DFT results

monoclinic NbTiAgO5 in P2_1/c, No. 14 by DFT (r2SCAN) → net magnetic moment μ 0.0 Bohr magnetons per atom
monoclinic Fe2O3·2H2O in C2, No. 5 by r2SCAN+U+rVV10 → net magnetic moment μ 0.0 Bohr magnetons per atom
orthorhombic BeB2O4 in Pna2_1, No. 33 by DFT (r2SCAN) → net magnetic moment μ 0.0 Bohr magnetons per atom
SrCu3O3 in Cmmm by DFT (r2SCAN) → net magnetic moment μ 0.0 Bohr magnetons per atom
trigonal ordered Sn0.8Si0.2 in P3, No. 143 by DFT (r2SCAN) → net magnetic moment μ 0.0 Bohr magnetons per atom
Ca2Pd3Ge in R-3m by DFT (r2SCAN) → net magnetic moment μ 0.0 Bohr magnetons per atom
monoclinic NiCuYS4 in P2/m, No. 10 by r2SCAN+rVV10 → net magnetic moment μ 0.0 Bohr magnetons per atom
Be3Sb2P4 in R-3m by r2SCAN+rVV10 → net magnetic moment μ 0.0 Bohr magnetons per atom
monoclinic RuCu2Te3 in Pm, No. 6 by r2SCAN+rVV10 → net magnetic moment μ 0.0 Bohr magnetons per atom
hexagonal Al3Be6MgCa2As9 in P6_3, No. 173 by DFT (r2SCAN) → net magnetic moment μ 0.0 Bohr magnetons per atom
Cu3Cr2F17 in P-1 by r2SCAN+U+rVV10 → net magnetic moment μ 0.0 Bohr magnetons per atom
Li2GaGe in P-3m1 by DFT-PBEsol → net magnetic moment μ 0.0 Bohr magnetons per atom
GeIr2O5 in Cc by DFT (r2SCAN) → net magnetic moment μ 0.0 Bohr magnetons per atom
Li2Lu3Si3 in Cmcm by DFT (r2SCAN) → net magnetic moment μ 0.1 Bohr magnetons per atom
La4AsO2 in Cmcm by r2SCAN+rVV10 (remark: the magnetic order is undecided) → net magnetic moment μ 0.1 Bohr magnetons per atom
MgAlSb in Cm by r2SCAN+rVV10 → net magnetic moment μ 0.0 Bohr magnetons per atom
monoclinic TiAu2CuSe4 in Pm, No. 6 by r2SCAN+rVV10 → net magnetic moment μ 0.0 Bohr magnetons per atom
tetragonal PtSb2S4 in P4/ncc, No. 130 by r2SCAN+rVV10 → net magnetic moment μ 0.0 Bohr magnetons per atom
monoclinic FeGaO3 (gallium iron oxide) in Cm, No. 8 by r2SCAN+U → net magnetic moment μ 0.0 Bohr magnetons per atom [experimental value: FeGaO3 (orthorhombic Pc2_1n, Pna21): saturation moment per atom 0.09 μB (ceramic, 5 K, vibrating sample magnetometry)]
tetragonal Pb2FeSb in P4/nmm, No. 129 by r2SCAN+rVV10 (remark: the magnetic order is undecided) → net magnetic moment μ 0.7 Bohr magnetons per atom
triclinic RuY2O6 in P-1, No. 2 by DFT (r2SCAN) → net magnetic moment μ 0.0 Bohr magnetons per atom
hexagonal RhMnGe in P6_3/mmc, No. 194 by DFT (r2SCAN) → net magnetic moment μ 1.3 Bohr magnetons per atom
tetragonal Nb7Ge3 in I4/mcm, No. 140 by DFT (r2SCAN) → net magnetic moment μ 0.0 Bohr magnetons per atom
orthorhombic FeSbO3 in Pnma, No. 62 by r2SCAN+U → net magnetic moment μ 0.0 Bohr magnetons per atom